First-principles data

Within r2SCAN meta-GGA, InAs3O6 (P-1) is found to have an E_form of -1.4 eV per atom.

Within HSE06+TS (on r2SCAN+D4's structures), Te4O9 (R-3) (scheme: MBD, parts: layers) is found to have an E_exf (HSE06+TS) of 25.0 meV/Å^2.

Within r2SCAN+rVV10, GeSi4C5 (P21) is found to have a cell volume per atom of 11 Å^3/atom.

CsIr4Ga2Sn2 (I4/mmm) was studied in r2SCAN meta-GGA, where its theoretical density equals 10.82 g/cm^3, its energy above the convex hull of competing phases equals 83 meV atom⁻¹, its cohesive energy (E_coh) equals 4.83 eV per atom and its density of states at the Fermi level equals 0.49 per eV per atom.

Within r2SCAN+rVV10, ThPr2S5 (Pnma, No. 62) is found to have an E_form of -2.4 eV per atom.

PtRu3 (R-3m, No. 166) was studied in r2SCAN meta-GGA, where its energy above the convex hull of competing phases equals 29 meV atom⁻¹ and its density of states at the Fermi level equals 1.00 per eV per atom.

Ti2ZrN3 (Fddd, No. 70) was studied in r2SCAN meta-GGA, where its E_form equals -1.9 eV per atom.

Cd2Li3SbO6 (Fddd, No. 70) was studied in r2SCAN meta-GGA, where its computed minimum direct band gap equals 2.19 eV.

ZrNa2Ge2O7 (P-1, No. 2) was studied in r2SCAN+rVV10, where its incompressibility equals 84 GPa.

Experimentally, Co2Ca3O6 (R-3c) has a band gap of 1.35 eV (film, UV-visible absorption). Co2Ca3O6 (R-3c, No. 167) was studied in HSE06 hybrid DFT, where its computed band gap equals 2.4 eV.

CdZnSi2As4 (I-4) was studied in the study of doping limits (r2SCAN, against HSE06's band edges), where its depth of the n-type pinning level below the bottom of the conduction band equals 0.40 eV and its p-type Fermi level limit above Ev equals -0.09 eV.

SnGe2O6 (P4_2/mnm, No. 136) was studied in r2SCAN+rVV10, where its magnetic moment equals 0.0 μ_B/atom.